First-principles data

compound	space group	system	measured	functional	theoretical band gap [eV]
MgAg2SiTe4	I-4, No. 82	-	-	DFT (PBEsol)	0.8
iridium monosilicide	Pmmn	at 8 GPa	-	PW91	0.0
GeSi$_{2}$O$_{6}$	C2	-0.8% biaxial strain in the (001) plane	-	RPBE	5.0
B3As2Sb	P3m1	-1.6% uniaxial strain along [0001]	-	DFT (PBEsol)	0.6
GaBAsP	R3m	-	-	HSE06@PBE	1.4
Al$_{3}$Ga$_{2}$InP$_{6}$	Cm	-1.6% uniaxial strain along [001]	-	PBEsol+D3	1.3
ZnCd$_{2}$S$_{2}$Se	Imm2	-2.4% biaxial strain in the (010) plane, other dimensions held	-	DFT-LDA	0.9
cubic barium titanate	Pm$\bar{3}$m	-	band gap 3.41 eV (thermal gap from high-temperature equilibrium conductivity (above 600 C), conductivity minimum vs PO2)	GW (G₀W₀@PBE)	3.0
ordered Nb$_{0.5}$Ta$_{0.5}$CrN	P4mm	on the lattice of NbWCr2N2	-	r2SCAN meta-GGA	0.0
ordered Ga$_{0.5}$Al$_{0.5}$Sb	Pmn2$_{1}$	-	-	r2SCAN+D4	1.1
Al$_{2}$ZnSiO$_{6}$	P$\bar{3}$m1	at 3 GPa	-	PBE+D3(BJ)	0.7
HfMg$_{2}$GeO$_{6}$	R3	-	-	GW (G₀W₀@PBEsol)	5.7
GaPtLi$_{2}$	F$\bar{4}$3m	-1.5% biaxial strain in the (110) plane	-	r2SCAN meta-GGA	0.0
MgAgSb	P4/nmm	on the lattice of KMgSb	unstrained MgAgSb (I-4c2): band gap 0.16 eV (estimate from experiment)	r2SCAN meta-GGA	0.2
MgLiN	F-43m	-	MgLiN (alloy, Fm-3m): band gap 3.2 eV (photoacoustic spectroscopy)	HSEsol	3.4
ordered W$_{0.5}$Mo$_{0.5}$SeTe	P3m1	at 3 GPa	-	PBE+D3(BJ)	0.5